Relaxed structures from a DFT study of Rh on Si's site in Si2CN4 (Aea2)

They can include metastable forms and reference structures, such as a clean host or a free molecule. Learned potentials proposed many of the starting structures, and made any amorphous part.

A periodic cell (C12N48RhSi23, charge -3, atomic moments summing to 1.8 μB), relaxed in r2SCAN:
84
Lattice="10.9346 0 0 5.4673 -6.963 -7.2743 5.4673 6.963 -7.2743" pbc="T T T"
C 16.419 0.027 -14.362
C 10.541 -0.215 -13.798
N 10.154 0.849 -13.401
N 19.339 -1.234 -11.863
C 19.054 -0.06 -11.852
C 13.642 0.087 -11.9
N 13.391 1.26 -11.909
N 13.903 -1.098 -11.821
N 18.695 1.089 -11.751
Si 10.455 -2.827 -9.751
Si 7.706 -4.183 -9.724
Si 13.206 -4.104 -9.718
Si 15.961 -2.885 -9.674
Si 16.924 2.788 -9.701
Si 11.478 2.872 -9.738
Si 8.712 4.095 -9.691
Si 14.229 4.141 -9.697
N 10.845 -1.178 -9.619
C 10.977 0.021 -9.594
C 16.403 -0.024 -9.463
N 11.11 1.221 -9.519
N 16.322 -1.221 -9.44
N 16.469 1.187 -9.428
N 17.133 -3.908 -9.143
N 11.686 -3.757 -8.968
N 8.962 -3.199 -9.003
N 14.398 -3.151 -8.964
N 7.516 3.103 -8.939
N 12.986 3.191 -8.948
N 10.238 3.776 -8.933
N 15.74 3.782 -8.942
Si 11.521 -4.109 -7.287
Si 8.797 -2.795 -7.327
Si 14.211 -2.756 -7.274
N 13.376 -1.222 -7.276
N 8.658 -1.086 -7.277
Si 7.706 2.812 -7.256
Si 13.136 2.809 -7.277
Si 15.925 4.114 -7.257
Si 10.409 4.165 -7.273
C 13.441 -0.024 -7.161
N 11.067 -5.737 -7.079
Rh 5.777 -4.645 -7.137
C 8.421 0.074 -7.113
N 13.486 1.18 -7.001
N 10.839 5.789 -7.047
N 8.234 1.255 -6.901
N 5.516 5.63 -6.867
N 14.377 3.76 -6.558
N 13.043 -3.852 -6.529
N 7.624 -3.601 -6.529
N 10.342 -3.114 -6.548
N 15.649 -2.695 -6.483
N 6.162 3.036 -6.546
N 11.623 3.193 -6.526
N 8.873 3.884 -6.538
Si 7.613 -4.034 -4.953
Si 10.409 -2.816 -4.852
Si 6.07 2.778 -4.857
Si 14.248 4.104 -4.884
Si 13.136 -4.212 -4.848
Si 4.878 -2.72 -4.85
Si 11.492 2.846 -4.829
Si 8.769 4.242 -4.848
N 10.762 -1.177 -4.556
C 10.925 0.018 -4.616
N 11.075 1.213 -4.622
N 5.833 1.15 -4.511
C 5.434 0.014 -4.392
N 5.052 -1.113 -4.2
N 13.061 3.113 -4.169
N 11.627 -3.775 -4.096
N 6.168 -3.612 -4.086
N 3.422 -3.298 -4.059
N 8.91 -3.184 -4.083
N 7.561 3.239 -4.118
N 4.83 3.734 -4.142
N 10.283 3.855 -4.132
N 2.779 1.149 -2.285
C 2.774 -0.054 -2.234
C 8.246 0.013 -2.205
N 8.085 1.207 -2.236
N 2.778 -1.264 -2.137
N 8.392 -1.185 -2.129

A periodic cell (C24N96RhSi47, charge -3, atomic moments summing to 1.7 μB), relaxed in r2SCAN with forces of up to 0.25 eV/Å left:
168
Lattice="0 -13.9259 0 0 0 -14.5487 10.9346 -6.963 -7.2743" pbc="T T T"
N 10.165 -16.829 -21.073
C 10.57 -7.071 -21.039
N 10.174 -20.003 -20.469
Si 7.638 -18.162 -19.395
Si 10.337 -16.714 -19.447
Si 8.768 -9.798 -19.432
N 8.36 -8.197 -19.117
C 8.064 -7.028 -19.11
C 10.853 -13.921 -19.029
N 7.669 -5.891 -19.003
N 10.511 -15.069 -18.91
N 7.57 -10.799 -18.679
N 10.277 -10.158 -18.671
N 8.873 -17.25 -18.621
Si 8.703 -16.826 -16.983
Si 7.725 -11.156 -17.004
Si 5.001 -9.8 -17.022
Si 10.436 -9.768 -17.009
Si 5.958 -4.164 -16.972
C 8.189 -13.994 -16.76
N 5.481 -8.178 -16.822
C 5.48 -6.973 -16.779
N 8.261 -15.197 -16.722
N 8.107 -12.787 -16.733
N 10.787 -8.135 -16.747
N 5.478 -5.767 -16.679
N 6.213 -10.787 -16.263
N 3.493 -10.122 -16.296
N 7.483 -17.783 -16.212
N 10.229 -17.126 -16.225
N 8.933 -10.169 -16.249
N 4.775 -3.15 -16.225
Si 10.381 -16.759 -14.56
Si 4.923 -16.715 -14.552
Si 6.045 -11.088 -14.574
Si 3.303 -9.781 -14.606
Si 8.777 -9.796 -14.578
Si 7.634 -18.095 -14.536
Rh 0.321 -11.776 -14.527
N 3.107 -8.082 -14.476
Si 2.223 -4.145 -14.538
C 2.878 -6.911 -14.368
N 5.355 -15.101 -14.298
N 10.698 -15.108 -14.307
C 5.506 -13.905 -14.315
C 10.907 -13.922 -14.343
N 5.674 -12.713 -14.268
N 8.402 -8.166 -14.339
C 8.188 -6.981 -14.308
N 7.972 -5.799 -14.216
N 2.691 -5.723 -14.204
N 0 -1.231 -14.207
N 2.17 -10.69 -13.852
N 4.881 -10.071 -13.857
N 6.124 -17.706 -13.798
N 8.867 -17.131 -13.816
N 7.576 -10.767 -13.826
N 10.285 -10.131 -13.807
N 0.692 -3.86 -13.818
N 3.405 -3.103 -13.803
Si 2.146 -11.045 -12.255
Si 4.942 -9.789 -12.167
Si 8.723 -16.75 -12.137
Si 7.714 -11.097 -12.142
Si 10.439 -9.762 -12.125
Si 0.56 -4.18 -12.141
Si 5.974 -4.137 -12.121
Si 3.259 -2.745 -12.125
N 8.277 -15.122 -11.935
C 2.688 -13.873 -11.871
C 8.198 -13.921 -11.917
N 2.447 -12.699 -11.865
N 5.319 -8.154 -11.855
N 10.833 -8.143 -11.865
C 5.451 -6.957 -11.884
N 2.948 -15.059 -11.791
N 8.112 -12.717 -11.848
N 0.257 -5.793 -11.787
N 5.582 -5.757 -11.844
N 7.499 -17.718 -11.391
N 10.239 -17.059 -11.413
N 6.192 -10.738 -11.415
N 0.706 -10.597 -11.385
N 3.453 -10.178 -11.4
N 8.918 -10.115 -11.389
N 2.064 -3.754 -11.386
N 4.775 -3.148 -11.377
Si 0.544 -11.057 -9.761
Si 7.661 -18.071 -9.707
Si 10.429 -16.814 -9.676
Si 4.936 -16.732 -9.701
Si 6.035 -11.098 -9.741
Si 3.291 -9.797 -9.75
Si 8.778 -9.778 -9.699
Si 2.222 -4.136 -9.721
N 10.668 -15.124 -9.462
C 0.018 -13.9 -9.539
C 5.474 -13.917 -9.486
C 10.909 -13.95 -9.466
N 0.185 -12.708 -9.525
N 5.662 -12.727 -9.489
N 2.945 -8.15 -9.479
C 2.77 -6.958 -9.499
C 8.181 -6.976 -9.469
N 2.6 -5.763 -9.453
N 7.929 -5.801 -9.481
N 5.279 -15.104 -9.422
N 8.399 -8.162 -9.416
N 6.142 -17.702 -8.954
N 8.871 -17.138 -8.975
N 7.55 -10.763 -8.983
N 2.053 -10.721 -8.969
N 4.814 -10.142 -8.987
N 0.715 -3.768 -8.962
N 10.278 -10.147 -8.948
N 3.425 -3.169 -8.947
Si 8.71 -16.751 -7.28
Si 2.207 -11.076 -7.299
Si 7.726 -11.146 -7.306
Si 4.988 -9.799 -7.315
Si 10.46 -9.736 -7.26
Si 5.986 -4.156 -7.28
Si 0.555 -4.14 -7.292
Si 3.27 -2.809 -7.273
N 7.965 -15.174 -7.227
C 8.044 -13.975 -7.155
C 2.724 -13.913 -7.06
N 2.565 -12.719 -7.06
C 5.45 -6.974 -7.085
N 5.49 -5.769 -7.083
N 2.879 -15.11 -7.004
N 8.107 -12.764 -7.036
N 5.394 -8.18 -7.035
N 0.176 -5.769 -7.049
N 6.194 -10.785 -6.571
N 8.915 -10.157 -6.553
N 3.466 -10.134 -6.578
N 7.496 -17.798 -6.524
N 0.702 -10.708 -6.536
N 2.061 -3.79 -6.528
N 4.78 -3.166 -6.523
Si 6.059 -11.129 -4.893
Si 3.331 -9.795 -4.895
Si 4.926 -16.748 -4.842
Si 0.556 -11.058 -4.837
Si 2.207 -4.153 -4.848
N 0.17 -12.709 -4.659
N 5.247 -15.116 -4.56
C 0.035 -13.903 -4.644
C 5.469 -13.935 -4.628
N 5.684 -12.751 -4.634
N 3.009 -8.15 -4.638
C 2.789 -6.966 -4.647
N 2.575 -5.78 -4.604
N 2.119 -10.749 -4.183
N 4.851 -10.156 -4.155
N 6.129 -17.7 -4.089
N 0.695 -3.8 -4.102
N 3.412 -3.182 -4.097
Si 2.225 -11.088 -2.461
Si 0.544 -4.174 -2.412
Si 3.248 -2.801 -2.418
C 2.796 -13.913 -2.255
N 2.763 -12.715 -2.322
N 2.851 -15.12 -2.151
N 0.204 -5.795 -2.152
N 0.716 -10.819 -1.875
N 2.064 -3.806 -1.675

A periodic cell (C24N96RhSi47, charge -2, atomic moments summing to 0.9 μB), relaxed in r2SCAN:
168
Lattice="0 -13.9259 0 0 0 -14.5487 10.9346 -6.963 -7.2743" pbc="T T T"
N 10.884 -8.221 -21.539
N 10.166 -17.043 -21.076
C 10.84 -7.135 -20.949
N 10.839 -19.988 -20.4
Si 7.637 -18.119 -19.408
Si 10.38 -16.803 -19.445
Si 8.757 -9.806 -19.409
C 8.134 -7.006 -19.152
N 10.633 -15.143 -19.065
C 10.884 -13.969 -19.106
N 8.397 -8.184 -19.135
N 7.822 -5.845 -19.098
N 7.534 -10.767 -18.651
N 10.268 -10.175 -18.66
N 8.877 -17.209 -18.637
Si 8.72 -16.788 -16.992
Si 7.695 -11.124 -16.976
Si 4.954 -9.784 -16.966
Si 10.418 -9.775 -16.995
Si 5.966 -4.13 -16.978
C 8.197 -13.955 -16.758
N 8.318 -15.154 -16.743
N 8.07 -12.754 -16.712
N 5.344 -8.15 -16.714
N 10.781 -8.146 -16.748
C 5.442 -6.949 -16.739
N 5.536 -5.745 -16.706
N 7.488 -17.731 -16.227
N 10.237 -17.11 -16.227
N 6.188 -10.749 -16.227
N 3.462 -10.17 -16.225
N 8.911 -10.149 -16.23
N 4.772 -3.13 -16.229
Si 7.636 -18.068 -14.554
Si 10.383 -16.74 -14.559
Rh 0.376 -11.628 -14.63
Si 8.75 -9.776 -14.559
Si 2.212 -4.179 -14.563
Si 4.907 -16.715 -14.548
Si 6.023 -11.078 -14.542
Si 3.261 -9.858 -14.527
C 2.761 -7.001 -14.366
N 2.673 -5.791 -14.36
N 5.254 -15.087 -14.259
N 10.706 -15.093 -14.315
C 5.448 -13.897 -14.296
C 10.897 -13.904 -14.322
N 5.647 -12.708 -14.272
N 2.866 -8.199 -14.321
N 8.354 -8.154 -14.303
C 8.169 -6.963 -14.316
N 7.976 -5.774 -14.269
N 6.129 -17.684 -13.806
N 8.867 -17.116 -13.818
N 2.227 -10.92 -13.783
N 7.555 -10.757 -13.8
N 4.857 -10.056 -13.814
N 10.266 -10.101 -13.799
N 0.683 -3.891 -13.813
N 3.401 -3.175 -13.8
Si 8.694 -16.726 -12.149
Si 2.215 -11.135 -12.141
Si 7.697 -11.085 -12.114
Si 4.944 -9.766 -12.125
Si 10.415 -9.733 -12.121
Si 0.541 -4.21 -12.129
Si 5.966 -4.123 -12.132
Si 3.231 -2.797 -12.129
N 8.228 -15.107 -11.97
C 10.915 -20.827 -11.892
N 2.824 -15.118 -11.853
C 8.165 -13.906 -11.916
N 10.791 -8.104 -11.87
C 5.449 -6.943 -11.874
N 5.571 -5.743 -11.873
C 2.711 -13.914 -11.775
N 8.091 -12.704 -11.813
N 5.327 -8.14 -11.81
N 0.189 -5.817 -11.789
N 2.614 -12.725 -11.614
N 7.489 -17.711 -11.393
N 10.213 -17.013 -11.409
N 0.722 -10.689 -11.364
N 6.179 -10.725 -11.375
N 3.448 -10.136 -11.364
N 8.905 -10.099 -11.369
N 2.052 -3.816 -11.38
N 4.758 -3.148 -11.385
Si 7.635 -18.061 -9.712
Si 4.911 -16.723 -9.71
Si 10.342 -16.673 -9.699
Si 0.546 -11.086 -9.719
Si 6.02 -11.094 -9.702
Si 3.281 -9.783 -9.705
Si 8.749 -9.769 -9.681
Si 2.201 -4.148 -9.702
N 10.43 -14.98 -9.524
C 0.012 -13.911 -9.489
C 5.46 -13.908 -9.467
C 10.818 -13.845 -9.49
C 8.161 -6.964 -9.465
N 7.958 -5.777 -9.467
N 5.263 -15.096 -9.442
N 0.175 -12.719 -9.42
N 5.655 -12.72 -9.43
N 8.345 -8.154 -9.412
N 2.925 -8.148 -9.419
C 2.752 -6.957 -9.442
N 2.585 -5.762 -9.394
N 6.113 -17.704 -8.966
N 8.834 -17.113 -8.971
N 3.401 -3.158 -8.956
N 7.534 -10.753 -8.949
N 2.051 -10.723 -8.936
N 4.8 -10.135 -8.947
N 10.26 -10.123 -8.944
N 0.692 -3.777 -8.949
Si 8.705 -16.78 -7.275
Si 2.196 -11.073 -7.263
Si 7.689 -11.141 -7.275
Si 4.959 -9.784 -7.273
Si 10.434 -9.789 -7.254
Si 0.532 -4.127 -7.273
Si 5.956 -4.144 -7.289
Si 3.247 -2.794 -7.282
N 8.127 -15.173 -7.088
C 8.098 -13.972 -7.075
C 5.425 -6.96 -7.059
N 5.484 -5.756 -7.067
N 2.855 -15.098 -7.02
C 2.708 -13.9 -7.034
N 8.052 -12.762 -7.004
N 2.557 -12.706 -6.986
N 5.355 -8.163 -6.993
N 0.146 -5.748 -6.996
N 7.468 -17.776 -6.538
N 6.17 -10.761 -6.528
N 0.685 -10.699 -6.515
N 8.903 -10.178 -6.526
N 3.439 -10.124 -6.526
N 2.046 -3.773 -6.523
N 4.759 -3.149 -6.535
Si 4.929 -16.724 -4.859
Si 6.015 -11.097 -4.849
Si 0.519 -11.035 -4.825
Si 3.284 -9.77 -4.847
Si 2.204 -4.118 -4.843
N 5.298 -15.099 -4.603
C 5.458 -13.906 -4.612
N 0.097 -12.666 -4.591
N 5.612 -12.712 -4.559
N 2.92 -8.132 -4.593
C 2.747 -6.939 -4.613
N 2.574 -5.745 -4.579
N 6.129 -17.691 -4.102
N 2.072 -10.746 -4.125
N 4.808 -10.115 -4.106
N 0.694 -3.742 -4.099
N 3.413 -3.137 -4.104
Si 2.14 -11.023 -2.403
Si 0.548 -4.108 -2.419
Si 3.259 -2.751 -2.427
N 2.933 -15.04 -2.195
C 2.636 -13.868 -2.167
N 2.332 -12.704 -2.088
N 0.254 -5.734 -2.136
N 0.688 -10.535 -1.773
N 2.056 -3.728 -1.674

A periodic cell (C24N96RhSi47, charge -2, atomic moments summing to 0.9 μB), relaxed in r2SCAN:
168
Lattice="0 -13.9259 0 0 0 -14.5487 10.9346 -6.963 -7.2743" pbc="T T T"
N 10.846 -8.224 -21.579
N 10.172 -17.101 -21.075
C 10.858 -7.145 -20.972
N 10.904 -20.003 -20.416
Si 7.642 -18.127 -19.406
Si 10.392 -16.819 -19.45
Si 8.757 -9.821 -19.411
N 8.396 -8.195 -19.153
C 8.142 -7.016 -19.157
N 10.651 -15.154 -19.103
C 10.895 -13.979 -19.126
N 7.842 -5.851 -19.092
N 10.268 -10.185 -18.66
N 8.882 -17.21 -18.639
N 7.532 -10.772 -18.643
Si 8.726 -16.786 -16.995
Si 7.695 -11.123 -16.968
Si 4.952 -9.777 -16.962
Si 10.422 -9.777 -16.997
Si 5.964 -4.121 -16.975
N 8.331 -15.151 -16.753
C 8.199 -13.953 -16.754
N 10.78 -8.146 -16.758
N 8.061 -12.753 -16.694
N 5.329 -8.138 -16.72
C 5.434 -6.937 -16.735
N 5.534 -5.733 -16.691
N 7.49 -17.725 -16.228
N 10.238 -17.116 -16.223
N 6.191 -10.734 -16.222
N 3.468 -10.181 -16.218
N 8.915 -10.145 -16.229
N 4.777 -3.105 -16.232
Rh 0.398 -11.633 -14.656
Si 7.634 -18.061 -14.555
Si 10.384 -16.742 -14.557
Si 8.756 -9.769 -14.557
Si 2.22 -4.155 -14.563
Si 4.911 -16.694 -14.549
Si 6.026 -11.058 -14.536
Si 3.269 -9.832 -14.523
C 2.777 -6.972 -14.378
N 2.691 -5.761 -14.366
N 5.262 -15.066 -14.266
N 10.712 -15.095 -14.316
C 5.448 -13.874 -14.293
C 10.9 -13.905 -14.32
N 5.638 -12.685 -14.261
N 2.884 -8.169 -14.342
N 8.363 -8.145 -14.306
C 8.167 -6.955 -14.318
N 7.964 -5.768 -14.269
N 6.128 -17.668 -13.808
N 8.868 -17.112 -13.819
N 2.233 -10.881 -13.771
N 7.559 -10.747 -13.798
N 10.27 -10.097 -13.796
N 4.864 -10.034 -13.808
N 0.69 -3.881 -13.809
N 3.403 -3.147 -13.8
Si 8.688 -16.72 -12.152
Si 2.226 -11.121 -12.137
Si 7.697 -11.08 -12.115
Si 4.949 -9.748 -12.116
Si 10.42 -9.735 -12.116
Si 0.546 -4.216 -12.129
Si 5.963 -4.112 -12.136
Si 3.232 -2.783 -12.125
N 8.213 -15.103 -11.981
C 10.909 -20.827 -11.883
C 8.154 -13.902 -11.921
N 10.803 -8.106 -11.865
C 5.446 -6.929 -11.869
N 5.55 -5.727 -11.883
N 2.817 -15.108 -11.839
C 2.721 -13.901 -11.772
N 8.085 -12.7 -11.813
N 5.34 -8.127 -11.788
N 0.194 -5.825 -11.794
N 2.644 -12.71 -11.62
N 7.486 -17.707 -11.395
N 10.209 -17.003 -11.411
N 0.728 -10.698 -11.356
N 6.18 -10.72 -11.373
N 3.452 -10.12 -11.353
N 8.906 -10.101 -11.368
N 2.054 -3.807 -11.379
N 4.761 -3.131 -11.384
Si 7.634 -18.068 -9.716
Si 4.915 -16.722 -9.707
Si 10.326 -16.646 -9.703
Si 0.551 -11.09 -9.712
Si 6.014 -11.093 -9.703
Si 3.283 -9.778 -9.691
Si 8.747 -9.777 -9.679
Si 2.203 -4.145 -9.702
N 10.363 -14.946 -9.548
C 0.016 -13.912 -9.487
C 5.46 -13.91 -9.464
C 10.815 -13.835 -9.497
C 8.163 -6.972 -9.467
N 7.959 -5.785 -9.479
N 5.277 -15.1 -9.417
N 0.186 -12.722 -9.406
N 5.642 -12.72 -9.448
N 8.347 -8.162 -9.405
N 2.927 -8.146 -9.388
C 2.754 -6.955 -9.429
N 2.586 -5.76 -9.398
N 6.112 -17.716 -8.97
N 8.827 -17.114 -8.972
N 3.402 -3.154 -8.956
N 7.527 -10.758 -8.948
N 2.054 -10.726 -8.928
N 4.8 -10.135 -8.934
N 10.252 -10.15 -8.945
N 0.694 -3.776 -8.945
Si 8.713 -16.805 -7.272
Si 7.683 -11.157 -7.276
Si 2.195 -11.075 -7.254
Si 4.959 -9.789 -7.261
Si 10.427 -9.803 -7.259
Si 5.956 -4.154 -7.293
Si 0.534 -4.127 -7.27
Si 3.252 -2.796 -7.282
C 8.105 -13.993 -7.065
N 5.483 -5.765 -7.073
N 8.167 -15.193 -7.045
N 2.869 -15.098 -7.017
C 2.71 -13.902 -7.029
N 8.021 -12.784 -7.026
N 2.548 -12.71 -6.977
N 5.355 -8.172 -6.967
C 5.425 -6.969 -7.049
N 0.146 -5.749 -6.991
N 7.468 -17.792 -6.537
N 6.167 -10.773 -6.519
N 0.685 -10.7 -6.505
N 8.902 -10.205 -6.525
N 3.438 -10.129 -6.514
N 2.049 -3.775 -6.523
N 4.763 -3.158 -6.535
Si 4.936 -16.727 -4.862
Si 6.012 -11.101 -4.838
Si 0.513 -11.037 -4.815
Si 3.281 -9.773 -4.836
Si 2.21 -4.116 -4.842
N 5.327 -15.104 -4.615
C 5.465 -13.909 -4.61
N 0.077 -12.665 -4.578
N 2.903 -8.136 -4.581
C 2.75 -6.94 -4.61
N 2.598 -5.742 -4.585
N 5.598 -12.712 -4.541
N 6.131 -17.699 -4.102
N 2.071 -10.756 -4.114
N 4.809 -10.108 -4.1
N 0.698 -3.75 -4.097
N 3.417 -3.125 -4.105
Si 2.124 -11.009 -2.385
Si 0.559 -4.111 -2.416
Si 3.262 -2.725 -2.43
N 2.938 -15.007 -2.209
C 2.595 -13.848 -2.139
N 0.318 -5.748 -2.13
N 2.235 -12.698 -2.016
N 0.685 -10.472 -1.768
N 2.06 -3.696 -1.674

A periodic cell (C24N96RhSi47, atomic moments summing to 0.8 μB), relaxed in r2SCAN:
168
Lattice="0 -13.9259 0 0 0 -14.5487 10.9346 -6.963 -7.2743" pbc="T T T"
N 10.885 -8.269 -21.512
C 10.698 -7.102 -21.271
N 10.222 -16.981 -21.065
N 10.498 -19.854 -20.991
Si 7.656 -18.089 -19.391
Si 10.403 -16.743 -19.382
Si 8.746 -9.79 -19.409
N 8.379 -8.162 -19.178
C 10.92 -13.935 -19.089
C 8.163 -6.975 -19.149
N 7.934 -5.796 -19.059
N 10.745 -15.124 -19.036
N 7.526 -10.752 -18.66
N 10.264 -10.143 -18.665
N 8.884 -17.133 -18.645
Si 8.725 -16.756 -16.976
Si 7.686 -11.112 -16.984
Si 4.963 -9.769 -16.992
Si 10.417 -9.783 -16.987
Si 5.981 -4.125 -16.978
N 8.345 -15.13 -16.712
C 8.197 -13.935 -16.744
N 8.045 -12.738 -16.714
N 10.785 -8.158 -16.722
N 5.296 -8.137 -16.713
C 5.44 -6.94 -16.737
N 5.574 -5.742 -16.698
N 7.501 -17.716 -16.23
N 10.245 -17.106 -16.231
N 6.178 -10.733 -16.236
N 3.469 -10.192 -16.25
N 8.905 -10.146 -16.237
N 4.78 -3.126 -16.231
Si 7.662 -18.075 -14.559
Si 10.4 -16.743 -14.559
Rh 0.416 -11.392 -14.604
Si 6.007 -11.094 -14.561
Si 3.27 -9.797 -14.584
Si 8.741 -9.782 -14.563
Si 2.226 -4.151 -14.568
Si 4.935 -16.727 -14.546
N 2.871 -8.171 -14.38
C 2.756 -6.972 -14.4
N 2.648 -5.771 -14.371
N 5.301 -15.104 -14.263
N 10.765 -15.114 -14.293
C 5.46 -13.91 -14.31
C 10.925 -13.92 -14.319
N 5.614 -12.714 -14.297
N 8.351 -8.162 -14.3
C 8.191 -6.967 -14.326
N 8.029 -5.774 -14.291
N 6.151 -17.704 -13.809
N 8.884 -17.109 -13.819
N 2.125 -10.806 -13.807
N 7.525 -10.751 -13.811
N 4.791 -10.118 -13.814
N 10.257 -10.127 -13.809
N 0.695 -3.879 -13.811
N 3.421 -3.173 -13.8
Si 8.715 -16.736 -12.151
Si 2.2 -11.118 -12.124
Si 7.673 -11.101 -12.133
Si 4.933 -9.776 -12.133
Si 10.402 -9.759 -12.135
Si 0.543 -4.174 -12.121
Si 5.997 -4.141 -12.133
Si 3.266 -2.819 -12.126
C 10.899 -20.856 -11.882
N 2.87 -15.128 -11.863
N 8.286 -15.121 -11.913
C 2.719 -13.932 -11.859
C 8.168 -13.922 -11.912
N 8.044 -12.724 -11.852
N 5.297 -8.15 -11.861
N 10.75 -8.127 -11.866
C 5.457 -6.956 -11.892
N 5.615 -5.761 -11.862
N 2.562 -12.739 -11.791
N 0.154 -5.778 -11.793
N 7.517 -17.717 -11.385
N 10.242 -17.043 -11.403
N 0.694 -10.741 -11.374
N 6.158 -10.741 -11.387
N 3.425 -10.145 -11.379
N 8.892 -10.134 -11.382
N 2.058 -3.802 -11.381
N 4.785 -3.169 -11.382
Si 7.665 -18.085 -9.711
Si 4.94 -16.745 -9.705
Si 10.348 -16.638 -9.73
Si 0.533 -11.107 -9.704
Si 5.996 -11.109 -9.714
Si 3.265 -9.785 -9.706
Si 8.73 -9.789 -9.703
Si 2.212 -4.15 -9.702
N 10.479 -14.976 -9.503
C 0.003 -13.926 -9.473
C 5.466 -13.927 -9.471
C 10.855 -13.834 -9.482
C 2.74 -6.966 -9.46
C 8.189 -6.978 -9.464
N 5.313 -15.122 -9.433
N 0.155 -12.731 -9.434
N 5.619 -12.732 -9.447
N 2.895 -8.161 -9.433
N 8.339 -8.173 -9.415
N 2.587 -5.771 -9.424
N 8.041 -5.783 -9.45
N 6.154 -17.72 -8.957
N 7.515 -10.765 -8.964
N 2.046 -10.748 -8.951
N 4.783 -10.141 -8.959
N 10.246 -10.145 -8.956
N 0.697 -3.787 -8.958
N 3.425 -3.174 -8.957
N 8.887 -17.137 -8.949
Si 8.702 -16.749 -7.28
Si 2.199 -11.103 -7.275
Si 7.662 -11.122 -7.287
Si 10.416 -9.867 -7.27
Si 4.937 -9.783 -7.285
Si 5.994 -4.153 -7.279
Si 0.537 -4.141 -7.281
Si 3.267 -2.813 -7.283
C 8.137 -13.945 -7.056
N 2.888 -15.117 -7.013
N 8.227 -15.146 -7.038
C 2.73 -13.922 -7.039
N 2.571 -12.727 -7.003
N 8.03 -12.745 -7.015
N 5.309 -8.162 -7.01
C 5.451 -6.966 -7.045
N 0.149 -5.762 -7.009
N 5.59 -5.769 -7.018
N 7.511 -17.752 -6.525
N 6.155 -10.751 -6.537
N 0.685 -10.738 -6.526
N 8.892 -10.174 -6.534
N 3.422 -10.133 -6.536
N 2.054 -3.787 -6.534
N 4.783 -3.169 -6.535
Si 4.937 -16.726 -4.861
Si 6.006 -11.097 -4.859
Si 3.274 -9.771 -4.861
Si 2.211 -4.129 -4.855
Si 0.524 -11.083 -4.846
N 5.312 -15.102 -4.6
C 5.462 -13.908 -4.619
N 0.107 -12.697 -4.56
N 5.607 -12.711 -4.573
N 2.866 -8.154 -4.574
C 2.725 -6.955 -4.606
N 2.579 -5.757 -4.577
N 6.142 -17.692 -4.103
N 2.077 -10.785 -4.127
N 4.801 -10.108 -4.123
N 0.696 -3.751 -4.113
N 3.418 -3.142 -4.106
Si 2.183 -11.063 -2.431
Si 0.56 -4.096 -2.438
Si 3.274 -2.747 -2.436
N 2.936 -15.012 -2.216
C 2.591 -13.865 -2.112
N 0.277 -5.724 -2.13
N 2.216 -12.714 -1.95
N 0.737 -10.479 -1.753
N 2.052 -3.692 -1.674

A periodic cell (C12N48RhSi23, atomic moments summing to 0.8 μB), relaxed in r2SCAN with forces of up to 0.14 eV/Å left:
84
Lattice="10.9346 0 0 5.4673 -6.963 -7.2743 5.4673 6.963 -7.2743" pbc="T T T"
C 16.387 0.052 -14.269
N 19.279 -1.155 -11.857
C 19.151 0.043 -11.883
N 19.03 1.244 -11.855
N 13.826 -1.144 -11.768
C 13.617 0.041 -11.838
N 13.393 1.225 -11.85
Si 7.739 -4.13 -9.707
Si 13.129 -4.146 -9.665
Si 10.423 -2.766 -9.679
Si 15.872 -2.824 -9.666
Si 16.932 2.798 -9.666
Si 11.426 2.87 -9.649
Si 8.683 4.193 -9.627
Si 14.198 4.152 -9.638
N 10.799 -1.141 -9.438
C 16.387 -0.017 -9.41
C 10.916 0.057 -9.429
N 16.607 1.167 -9.425
N 11.03 1.256 -9.36
N 16.159 -1.196 -9.331
N 17.15 -3.771 -9.053
N 11.631 -3.73 -8.91
N 14.381 -3.243 -8.896
N 8.914 -3.127 -8.934
N 7.497 3.177 -8.9
N 12.948 3.211 -8.907
N 15.7 3.729 -8.898
N 10.219 3.856 -8.903
N 16.512 -6.141 -7.968
C 16.384 6.719 -7.385
Si 8.72 -2.773 -7.268
Si 14.162 -2.774 -7.253
Rh 5.857 -4.397 -7.23
Si 11.444 -4.094 -7.236
Si 7.683 2.829 -7.226
Si 13.084 2.839 -7.232
Si 15.859 4.031 -7.223
Si 10.375 4.205 -7.224
N 13.663 -1.173 -7.13
C 13.565 0.024 -7.068
N 11.056 -5.714 -6.975
N 8.336 -1.153 -7.019
C 8.25 0.046 -7.008
N 13.451 1.218 -6.961
N 10.785 5.818 -6.951
N 8.178 1.247 -6.933
N 5.317 5.645 -6.852
N 7.534 -3.723 -6.469
N 12.96 -3.748 -6.486
N 10.23 -3.122 -6.488
N 6.147 3.086 -6.481
N 11.58 3.212 -6.486
N 14.334 3.766 -6.495
N 8.849 3.869 -6.486
N 15.648 -3.016 -6.426
Si 7.636 -4.089 -4.801
Si 13.124 -4.102 -4.812
Si 10.385 -2.79 -4.804
Si 4.893 -2.743 -4.754
Si 6.002 2.833 -4.79
Si 11.458 2.849 -4.804
Si 8.725 4.199 -4.802
Si 14.203 4.184 -4.833
C 10.932 0.025 -4.559
N 10.768 -1.17 -4.524
C 5.445 0.041 -4.453
N 5.627 1.228 -4.466
N 11.097 1.219 -4.539
N 5.258 -1.147 -4.364
N 11.599 -3.782 -4.064
N 6.113 -3.748 -4.057
N 7.517 3.214 -4.06
N 12.994 3.212 -4.097
N 4.788 3.835 -4.081
N 10.243 3.835 -4.078
N 8.871 -3.154 -4.041
N 3.371 -3.119 -4.028
C 2.775 0.033 -2.168
N 2.79 1.235 -2.246
N 7.929 1.17 -2.165
C 8.194 -0.003 -2.136
N 2.771 -1.169 -2.033
N 8.451 -1.179 -2.046
